First-principles data

ordered Ba0.5Sr0.5ZrO3 [Imm2, #44] / DFT-PBE / volume 14.7 Å^3/atom
VWTaTiC2 [Pm, #6], +1.5% strain applied along the [100] axis / DFT-PBE / volume 12.7 Å^3/atom
B2 WTa / DFT-PBE / volume 17.0 Å^3/atom
L10 ZnPd [P4/mmm, #123], +1% strain applied along the [100] axis / MACE-MPA-0 (machine-learned potential) / volume 14.5 Å^3/atom [experimental value: unstrained ZnPd (P4/mmm): volume 14.06 Å³/atom (diffraction)]
WZrSe3Te [P3m1, #156] / vdW-DF / volume 27.1 Å^3/atom
TiSi2O6 [C222, #21] / DFT-PBEsol / volume 15.7 Å^3/atom
AlCuAg [Imm2, #44], at 6 GPa / DFT-PBEsol / volume 13.6 Å^3/atom
SnAuIn3 [Cm, #8], (001) biaxial strain, ε = +1.2% / PET-MAD-S 1.6 (machine-learned potential) / volume 24.8 Å^3/atom